First-principles data

According to DFT (PBE), a (110) slab of HgMgS$_2$ (slab thickness ca. 11 Å, Miller indices {100} in the underlying cubic lattice, Be substitution at the outermost Hg positions) has a VBM depth below vacuum of 5.16 eV.

According to DFT (PBEsol), BiSbSTe$_2$ (space group Cm, no. 8) has a lowest optical phonon frequency at Γ (imaginary shown as negative) of 35.48 cm⁻¹.

According to DFT (r2SCAN), an isolated sheet of HfZrS$_4$ (space group P2/m, no. 10) (1-layer-thick film) has a VBM depth below vacuum of 6.70 eV.

At the DFT (PBE) level, an isolated sheet of WSSe (space group P$\bar{3}$m1, no. 164) (1-layer-thick film) (remark: doubtful) shows a VBM depth below vacuum of 5.74 eV.

At the DFT (PBEsol) level, a neutral La monovacancy (VLa) in LaHg$_2$ (space group P6/mmm, no. 191) (36-atom supercell at -1% (0001) epitaxial strain) shows an average nearest-neighbor outward relaxation at the defect site of -0.043 Å and a displacement d$_{max}$ of the most displaced host atom of 0.189 Å.

In experiments on AlSb (zincblende, F-43m), the electron affinity is 3.65 eV. According to HSE06@PBE, wurtzite AlSb(11$\bar{2}$0) (10.9 Å thick) has a conduction band minimum below the vacuum level of 3.60 eV.

At the DFT (PBEsol) level, B20 MnSi(001) (6.8 Å thick) shows an electron work function of 4.35 eV.

At the DFT (r2SCAN) level, Sr$_2$Pb$_2$ZrSnTi$_2$O$_{12}$ (space group I4mm, no. 107) (remark: doubtful) shows a hole effective mass (harmonic mean over directions) of 1.579 m_e.

According to DFT (PBE), a neutral In-on-Al antisite (InAl) (site 2 of 3) in InAl$_3$O$_6$ (space group Cm, no. 8) (supercell of 30 atoms) has a calculated maximum bandgap in the neighbourhood of the Fermi energy of 2.919 eV and a calculated ε(lowest unoccupied) − ε(highest occupied) of 2.919 eV.

Experimentally, In0.5Ga0.5N (alloy, wurtzite, P63mc) has a band gap of 1.75 eV (film, 295 K, optical absorption). According to PBE+D4, the (11-20) surface of InGaN2 (space group P3m1) (8.4 Å film) has a calculated VBM–CBM gap of 0.80 eV.

According to DFT (r2SCAN), Cd$_2$SeTe(11$\bar{2}$0) (space group P3m1, no. 156) (8.9 Å thick) has a VBM depth below vacuum of 5.85 eV.

According to DFT (PBE), the (111) surface of L12 Ni3Pt (space group Pm-3m) (8.4 Å film) has a magnetic moment of 0.64 μB/atom.